DFT results

Compound, Symmetry, System, Method, Volume [Å³/atom], experiment
tetragonal Ta₂Nb₂CN₃, I4/mmm, under an applied pressure of 10 GPa, DFT (PBEsol), 10.3, -
cubic Rb₂KAlF₆, Fm-3m, -, revPBE+D3(BJ), 17.2, -
hexagonal cesium cobalt trichloride, P6₃/mmc, under an applied pressure of 1 GPa, SevenNet-l3i5 (machine-learned potential), 26.6, CsCoCl3 (P63/mmc) at ambient pressure: volume = 27.09 Å³/atom (diffraction)
cubic rubidium molybdate, Fd-3m, -, DFT (PBE), 20.4, Rb2MoO4 (C2/m): volume = 20.24 Å³/atom (diffraction)
tetragonal CoAg, P4mm, -, DFT (PBEsol), 13.6, -
orthorhombic LiLa₄AuO₈, Cmmm, -, SevenNet-0+D3(BJ) (machine-learned potential), 14.0, volume = 14.80 Å³/atom (diffraction)
rhombohedral ScGa₂Al₂N₅, R3m, under an applied pressure of 10 GPa, SCAN, 11.0, -
trigonal CdZn₂Te₃, P3m1, +2% strain applied along the [1-100] axis, DFT (PBE), 31.9, -
SiSn, P-6m2, -, PET-OMAD-S (machine-learned potential), 26.8, -
Ta3NbCo8, R3m, +1.5% biaxial strain in the (0001) plane, DFT (PBE), 12.9, -
trigonal Ag₂MnN₂, P-3m1, -, SevenNet-l3i5 (machine-learned potential), 12.1, -
orthorhombic BSi₂N, Pmm2, -, DFT (PBEsol), 10.9, -
orthorhombic Hf₂ZrC₃, Cmcm, -, SevenNet-l3i5 (machine-learned potential), 12.8, -
SnSi7C8, P3m1, -, GFN1-xTB (tight binding), 11.5, -
trigonal MgZnSe₂, P3m1, (0001)-plane biaxial strain: +0.8%, DFT (PBEsol), 24.5, -
SnWO5, Amm2, -, DFT (PBEsol), 14.0, -
Hf3CN, R3m, -, PET-OMAD-S (machine-learned potential), 14.1, -
calcite-type iron carbonate, -, (0001)-plane biaxial strain: -1.6%, DFT (PBE), 9.7, unstrained FeCO3 (R-3c): volume = 9.77 Å³/atom (diffraction)
cubic palladium, Fm-3m, -, MEAM (force field), 14.7, volume = 14.71 Å³/atom (diffraction)
SnBr4, P21/c, at 4 GPa, r²SCAN+D3(BJ), 28.8, SnBr4 (P21/c) at ambient pressure: volume = 38.96 Å³/atom (diffraction)
trigonal NbSnS₃Se, P3m1, -, PBE+D3(BJ), 20.8, -
Ga4NPAs2, Cm, -, GFN1-xTB (tight binding), 20.5, -
rhombohedral Cd₅SSe₂Te₂, R3m, +0.5% strain applied along the [0001] axis, Stillinger-Weber (force field), 29.5, -
monoclinic ScGaAl₂N₄, Pm, -, DFT (PBEsol), 11.6, -